Computed values

compound & symmetry & system & experiment & functional & remark & result \\
\hline
WMo3Se2Te6 & Pm & - & - & SCAN & doubtful: it includes the strain energy of another functional's geometry & formation energy -0.31 eV/atom \\
InTe & P63/mmc & sheet, 2 layers & - & r²SCAN+rVV10 & - & electron effective mass 0.32 m_e \\
zinc-blende BP & F-43m & - & BP (F-43m): smallest direct gap = 4.25 eV (film, photo- and electroreflectance) & HSE06 hybrid DFT & - & theoretical smallest direct gap 4.360 eV \\
hexagonal TiMoN$_{2}$(11$\bar{2}$0) surface & P6$_{3}$/mmc & 7.2 Å thick & - & DFT (PBE) & - & surface energy 2.33 J/m2 \\
SnSSe & - & sheet & - & HSE06@PBE & - & ionization potential 6.68 eV \\
hexagonal LiO(11$\bar{2}$0) surface & - & 6.3 Å thick & bulk LiO (P63/mmc): optical gap = 3.0 eV (powder, 295 K, UV/Vis diffuse reflectance) & DFT (PBE) & - & theoretical smallest direct gap 2.315 eV \\
orthorhombic ordered Sn$_{0.5}$Si$_{0.5}$O$_{2}$(010) surface & P2$_{1}$2$_{1}$2 & 7.4 Å thick & - & DFT-LDA & - & ionization potential 7.34 eV \\
In2PAs & I-42d & (110) surface, 4.3 Å film & - & PET-OMat-S+D3(BJ) (machine-learned potential) & - & surface energy 0.62 J/m2 \\
tetragonal LaAgPbSb & P4/nmm & - & - & WC & - & density of states within about 0.4 eV of the Fermi level 0.564 states/eV per atom \\
rock-salt TaC(110) surface & Fm$\bar{3}$m & 6.3 Å thick & TaC (Fm-3m): work function = 3.8 eV & DFT (PBE) & - & work function 4.17 eV \\
CuAl2-type CrSb$_{2}$(101) surface & I4/mcm & 6.5 Å thick & - & r2SCAN meta-GGA & - & magnetic moment 1.10 μB/atom \\
CaF2-type PtGa$_{2}$ & - & substitutional Co on the Pt site (CoPt), substituted fraction x = 1/8 & - & DFT (PBEsol) & doubtful & substitution energy 1.19 eV \\
B4N2PAs & P3m1 & (11-20) surface, 4.4 Å film & - & DFT (PBE) & - & work function 5.16 eV \\
tetragonal IrCo$_{2}$Ga$_{3}$(110) surface & P4/mmm & 6.2 Å thick & - & DFT (PBEsol) & - & work function 4.98 eV \\
orthorhombic Hg$_{2}$Zn$_{3}$S$_{4}$Se & Imm2 & - & - & DFT (PBEsol) & - & formation energy -0.52 eV/atom \\
γ-CuI & F$\bar{4}$3m & - & band gap = 3.0 eV & DFT (PBEsol) & - & theoretical smallest direct gap 1.173 eV \\